First-principles data

| compound | symmetry | case | method | remark | result | observed |
|---|---|---|---|---|---|---|
| SnSSe | R3m | +1.6% uniaxial strain along [1-100] | LDA | - | calculated lowest direct bandgap 0.402 eV | - |
| NiSn₃P₄ | #121 | at 4 GPa | WC | doubtful | density of states within about 0.2 eV of the Fermi energy 0.061 states/eV per atom | - |
| silicon dioxide | #180 | +2% biaxial strain in the (11-20) plane | PET-OMat-S (machine-learned potential) | - | strain energy 7.354 meV/atom; direction-averaged in-plane stress σ_ip (positive for tension) 4.205 GPa | - |
| YScInN₃ | #164 | P-3m1 order with 0% unlike pairs | PET-OMAD-S (machine-learned potential) | - | total energy with respect to the P3m1-ordered phase 1.236 meV/atom | - |
| VCoSi | #216 | +3% biaxial strain in the (001) plane, other dimensions held | PBEsol | without LO-TO splitting | highest Γ-point phonon frequency 350 1/cm | - |
| ordered Ta₃Ge₀.₅Si₀.₅ | #200 | - | PBEsol | - | density of states within about 0.2 eV of the Fermi energy 1.044 states/eV per atom; Voigt–Reuss–Hill shear modulus 72.83 GPa; isotropic Young's modulus in the Voigt–Reuss–Hill (VRH) scheme 195.8 GPa; single-crystal elastic constant C11 362.6 GPa; single-crystal elastic constant C12 132.9 GPa; single-crystal elastic constant C44 53.23 GPa | - |
| Si₈C₇Ge | #6 | +1% biaxial strain in the (001) plane | PBE | - | cell volume per atom 12 Å³/atom | - |
| layered lithium cobaltate | #166 | +3% biaxial strain in the (0001) plane, other dimensions held | PBE | - | strain energy 18.49 meV/atom; direction-averaged in-plane stress σ_ip (positive for tension) 11.84 GPa | - |
| CdTe | P63/mmc | - | PBEsol | - | density of states within about 0.2 eV of the Fermi energy 0.212 states/eV per atom; Fermi velocity averaged over the Fermi surface 5.000 10⁵ m/s; Voigt–Reuss–Hill shear modulus 11.25 GPa; isotropic Young's modulus in the Voigt–Reuss–Hill (VRH) scheme 31.61 GPa; single-crystal elastic constant C11 68.91 GPa; single-crystal elastic constant C12 49.11 GPa | CdTe (F-43m): shear modulus 14.2 GPa; CdTe (zincblende, F-43m): Young's modulus 37 GPa |
| zirconium germanate | #65 | - | rigid-ion Morse (force field) | - | Voigt–Reuss–Hill shear modulus 135.2 GPa; isotropic Young's modulus in the Voigt–Reuss–Hill (VRH) scheme 348.5 GPa; ν_H 0.288; longitudinal wave speed c_L in a polycrystal 8.932 km/s; transverse wave speed c_T in a polycrystalline solid 4.870 km/s; Debye temperature Θ_D from the average sound velocity 725.9 K | - |
| Ba₂ZrTiSe₆ | #25 | - | SevenNet-l3i5 (machine-learned potential) | - | formation energy -1.5 eV atom⁻¹ | - |
| cobalt difluoride | #136 | -4.5% biaxial strain in the (001) plane | PBEsol | - | cell volume per atom 11 Å³/atom | unstrained CoF2 (P42/mnm): volume 11.69 Å³/atom (diffraction) |
| ordered Sn₁.₅Ge₁.₅N₄ | #6 | -2% biaxial strain in the (001) plane | PBEsol | - | cell volume per atom 14 Å³/atom | - |
| CaAl2Si2-type BaCd₂As₂ | - | - | PBEsol | - | mass density 6.363 g/cc; mean NN distance 2.838 Å; a-axis length 4.503 Å; cell parameter along the c axis 7.608 Å; average of the 4 shortest interatomic distances from the As site 2.749 Å | a = 4.492, c = 7.689 Å (powder X-ray diffraction) |
| WMo₂VS₈ | #25 | +4.5% biaxial strain in the (001) plane | PBE+D3(BJ) | - | a-axis length 3.291 Å; lattice parameter b 12.40 Å; cell parameter along the c axis 5.393 Å; mass density 5.154 g/cc; mean NN distance 2.375 Å; shortest V–neighbor distance in the first coordination shell 2.345 Å | - |
| ordered W₀.₅Mo₀.₅Ru₃ | #187 | +2% biaxial strain in the (0001) plane | PET-OMat-S (machine-learned potential) | - | strain energy 17.75 meV/atom; direction-averaged in-plane stress σ_ip (positive for tension) 9.204 GPa | - |